Computed values

VTi<sub>2</sub>NiSi<sub>4</sub> (Pm) by GGA-PBE => average distance from the V site to its 14 nearest neighbors 2.870 Å
titanium(IV) selenide (P-3m1), with the lattice vectors of HfSe<sub>2</sub> by PBE+D3(BJ) => calculated band gap 0.0 eV; vs observed: unstrained TiSe2 (1T, normal state (1x1x1), P-3m1): band gap = 0.08 eV (300 K, ARPES)